Calculated properties

At the r2SCAN meta-GGA level, orthorhombic Sn2Si3CGe4 (space group Imm2) (ε_biax = +2% in the (001) plane, all other strains zero) shows a mean distance to the nearest neighbour of 2.394 Å, a shortest distance from C to its first shell of neighbours of 2.166 Å and a longest distance from C to its first shell of neighbours of 2.341 Å.

At the DFT (PBEsol) level, a 2D sheet of ordered NbS1.5Se0.5 shows a density of states within about 0.2 eV of the Fermi level of 0.794 states/eV per atom.

At the r2SCAN meta-GGA level, D022 titanium trialuminide (under biaxial strain of +3% in the (001) plane) shows a density of states within about 0.2 eV of the Fermi level of 0.500 states/eV per atom and a mean Fermi velocity of 4.248 10⁵ m/s.

According to SevenNet-l3i5 (machine-learned potential), hexagonal Sb (antimony) (space group P63/mmc) has a volume of 27 Å³/atom. In experiments on it, the volume is 25.11 Å³/atom (diffraction).

According to CHGNet 0.3.0 (machine-learned potential), trigonal CuNi2O3 (space group P-3m1) has a volume of 10 Å³/atom.

According to DFT (PBEsol), CaZn2Sb2 (space group P-3m1) has a volume of 25 Å³/atom. Experimentally, it has a volume of 25.50 Å³/atom (diffraction).

At the DFT (PBEsol) level, orthorhombic WTiSi2 (space group Imm2) ([001] axis strained uniaxially by -0.5%) shows a volume of 14 Å³/atom.

According to BLYP, tetragonal Au2ZnGeS4 (space group I-42m) (remark: doubtful: it includes the strain energy of another functional's geometry) has a formation energy of -0.2 eV/atom.

At the HSE06@PBE level, a 2D sheet of ZrSSe (biaxial in-plane strain ε = -0.8%) shows an electron affinity of 4.7 eV.

At the PET-OMat-S (machine-learned potential) level, monoclinic ordered PdGe0.25Si0.75 (space group Pm) (remark: without LO-TO splitting) shows a highest zone-center phonon frequency of 351 cm-1.

At the DFT (PBEsol) level, trigonal SrSn2Si2 (space group P-3m1) shows a lowest optical phonon at the zone centre (negative if imaginary) of 83.11 cm⁻¹.

According to DFT (PBEsol), HfTiV2O8 (space group Pm) has a volume of 17 Å³/atom.

At the DFT (PBEsol) level, HfVS4 (space group I-4m2) (at 5 GPa) shows a density of states within about 0.2 eV of the Fermi level of 0.485 states/eV per atom, a spin polarisation near the Fermi level of 16.14 % and a largest spin moment on one atom of 0.332 μB.

According to PBE+D3(BJ), monoclinic CaBrCl (calcium bromide chloride) (space group P2/m) has a computed smallest direct gap of 4.652 eV.

At the DFT (PBE) level, tetragonal La2RuAlO6 (space group P4/mmm) shows a formation energy of -2.7 eV/atom.

At the DFT (PBE) level, hexagonal MgO (magnesium oxide) (space group P63mc) shows a bulk modulus of 114 GPa. In experiments on MgO (Fm-3m), the bulk modulus is 167 GPa (room temperature or extrapolated to static limit).

According to DFT-LDA, tetragonal GeScInTe4 (space group I-4m2) has a volume of 29 Å³/atom.

According to DFT (PBEsol), orthorhombic RuCo3Si8 (space group Cmmm) (pressurized to 2.5 GPa) has a volume of 13 Å³/atom.

According to DFT (PBEsol), rhombohedral CSi7 (space group R3) has a formation energy of 0.2 eV/atom.

At the DFT-LDA level, a sheet of NbSSe shows a density of states within about 0.2 eV of the Fermi level of 0.886 states/eV per atom and a mean in-plane Young's modulus of the sheet of 92.45 N/m.

According to LDA (VWN), trigonal IrCu2 (space group P-3m1) has a density of states within about 0.2 eV of the Fermi level of 0.732 states/eV per atom and a mean Fermi velocity of 4.098 10⁵ m/s.

At the PET-OMat-S (machine-learned potential) level, monoclinic TiSiC2 (space group Pm) shows a lowest optical phonon at the zone centre (negative if imaginary) of 95.32 cm⁻¹.

At the PET-OMat-S (machine-learned potential) level, chalcopyrite beryllium silicon nitride shows a volume of 8 Å³/atom. When BeSiN2 (Pna21) is measured, the volume is 8.36 Å³/atom (diffraction).

According to GFN1-xTB (tight binding), monoclinic InB5N3As3 (space group Cm) (remark: without LO-TO splitting) has a highest zone-center phonon frequency of 1265 cm-1.

According to HSE06@PBE, orthorhombic CdMgBr2I2 (space group Pmm2) (under +3.6% shear between [010] and [001]) has a computed band gap of 3.2 eV.

According to DFT (PBEsol), monoclinic CaLaPd4Ge4 (space group C2/m) (under uniaxial strain of +3% in the [010] direction, other dimensions fixed) has a mean distance to the nearest neighbour of 2.631 Å, a shortest distance from Ge to its first shell of neighbours of 2.458 Å and a longest distance from Ge to its first shell of neighbours of 2.565 Å.

At the DFT (PBE) level, orthorhombic GaAl2N3 (space group Cmc21) (remark: without LO-TO splitting) shows a highest zone-center phonon frequency of 706 cm-1.

At the r2SCAN meta-GGA level, tetragonal Ba2TiSnO6 (space group P4/mmm) ([001] axis strained uniaxially by +2%) shows a volume of 14 Å³/atom.

According to MACE-MPA-0+D3(BJ) (machine-learned potential), tetragonal YSi2NbO8 (space group I-4m2) (remark: without LO-TO splitting) has a highest zone-center phonon frequency of 1014 cm-1.

According to PET-MAD-S 1.6 (machine-learned potential), monoclinic Cd5PbTe6 (space group C2/m) (remark: without LO-TO splitting) has a highest zone-center phonon frequency of 123 cm-1.

At the AM05 level, rock-salt TiN (space group Fm-3m) (-0.75% biaxial strain in the (001) plane) (remark: without LO-TO splitting) shows a highest zone-center phonon frequency of 560 cm-1.

At the CHGNet 0.3.0 (machine-learned potential) level, orthorhombic VWO5 (space group Amm2) shows a lowest optical phonon at the zone centre (negative if imaginary) of -353.3 cm⁻¹.